* α-ThSi2-type lanthanum disilicide, (100)-oriented surface, 10.7 Å thin film: GGA-PBE electron work function 3.49 eV
* BeTa2 (I4/mcm), (101) surface, 3.8 Å film: GGA-PBEsol electron work function 4.20 eV
* FeB-type YNi, (010)-oriented surface, 8.1 Å thin film: GGA-PBE electron work function 3.35 eV
* tetragonal TiCuAl<sub>4</sub> (P4/nmm), (100)-oriented surface, 6.1 Å thin film: DFT-LDA electron work function 4.48 eV
* L10 NiFe (P4/mmm), (110)-oriented surface, 8.7 Å thin film: DFT-LDA electron work function 4.67 eV
* W (Im-3m), (111) surface, 5.5 Å film: GGA-PBEsol electron work function 4.28 eV; vs observed: work function 4.6 eV ((111) face, clean substrate before CO adsorption)
* rhombohedral FeCl<sub>2</sub> (iron(II) chloride) (R-3m), atomically thin sheet, 3L: PW91 electron work function 5.46 eV
* monoclinic Pd<sub>2</sub>PtCo<sub>3</sub>O<sub>6</sub> (C2/m), (100)-oriented surface, 19.0 Å thin film: DFT-LDA electron work function 5.71 eV
* orthorhombic WTe<sub>2</sub> (tungsten telluride) (Pmn2<sub>1</sub>), atomically thin sheet, 2L: DFT-LDA electron work function 4.64 eV; vs observed: WTe2 (Pmn21): work function 4.9 eV ((001) face, laser ARPES)
* monoclinic MoAg (P2<sub>1</sub>/m), (010)-oriented surface, 8.2 Å thin film: GGA-PBEsol electron work function 4.54 eV
* Cs (Fm-3m), (110) surface, 10.7 Å film: GGA-PBEsol electron work function 1.96 eV; vs observed: Cs (bcc, Im-3m): work function 2.18 eV (single crystal, (110) face)
* monoclinic Ni<sub>3</sub>Sn<sub>2</sub>Sb<sub>2</sub> (C2/m), (001)-oriented surface, 10.2 Å thin film: vdW-DF-cx electron work function 4.31 eV
* alpha-SnO (P4/nmm), sheet, 5 layers: DFT-LDA (remark: doubtful) electron work function 4.22 eV; vs observed: SnO (P4/nmm): work function 5.2 eV (film)
* bcc tantalum metal, (110)-oriented surface, 11.6 Å thin film: DFT-LDA electron work function 4.98 eV; vs observed: work function 4.8 eV (bcc, (110) face)
* MnFeTe2 (P-3m1), (10-10) surface, 14.1 Å film: DFT-LDA electron work function 4.84 eV
* orthorhombic VPtNi (Imm2), (110)-oriented surface, 4.3 Å thin film: GGA-PBE electron work function 4.83 eV
* tetragonal LaFeSi (P4/nmm), (100)-oriented surface, 12.1 Å thin film: GGA-PBE (remark: doubtful) electron work function 3.17 eV; vs observed: LaFeSi (P4/nmm): work function 3.2 eV (powder)
* hexagonal GaSn (P6<sub>3</sub>/mmc), (10-10)-oriented surface, 15.3 Å thin film: GGA-PBE electron work function 4.09 eV
* η-Ta2N3 (Pnma), (100) surface, 8.2 Å film: GGA-PBE electron work function 4.82 eV
* monoclinic MoReS<sub>4</sub> (Cm), atomically thin sheet, 2L: GGA-PBE electron work function 4.44 eV
* hexagonal ScRuGe (P-62m), (10-10)-oriented surface, 5.9 Å thin film: DFT-LDA electron work function 4.10 eV
* ZrSnTe4, sheet: GGA-PBE electron work function 5.23 eV
* AlB2-type scandium diboride, (11-20)-oriented surface, 6.3 Å thin film: GGA-PBE electron work function 3.80 eV; vs observed: work function 5 eV (single crystal, (11-20) face, synchrotron X-ray photoemission)
* monoclinic PtNiGe<sub>2</sub> (P2<sub>1</sub>/c), (010)-oriented surface, 11.9 Å thin film: GGA-PBEsol electron work function 4.72 eV
* MgPt2Al, (001) film, about 10 Å thick (on the ordered crystal's own axes), with Cd for the outermost Mg: optB88-vdW electron work function 4.37 eV
* 1T-lithium titanium disulfide (P-3m1), (10-10)-oriented surface, 11.7 Å thin film: GGA-PBEsol electron work function 4.59 eV
* monoclinic ordered CoGe<sub>0.5</sub>Si<sub>0.5</sub> (P2<sub>1</sub>), (001)-oriented surface, 4.5 Å thin film: AM05 electron work function 4.41 eV
* PtZrSnSe<sub>6</sub>, point defect Bi<sub>Sn</sub> in a sheet, on 1 of 4 sublattice sites: GGA-PBEsol electron work function 5.77 eV
* tetragonal CaCu<sub>2</sub>Si<sub>2</sub> (I4/mmm), (100)-oriented surface, 4.1 Å thin film: GGA-PBE electron work function 3.76 eV
* tetragonal RuNiSi<sub>4</sub> (P4/mmm), (101)-oriented surface, 6.4 Å thin film: GGA-PBE electron work function 4.97 eV
* rhombohedral InSbTe<sub>3</sub> (R3m), atomically thin sheet, 3L: PBE+D3 (remark: doubtful) electron work function 4.50 eV
* Ca, (110) film, about 14 Å thick, with Sr for the outermost Ca: PBE+D3 electron work function 2.40 eV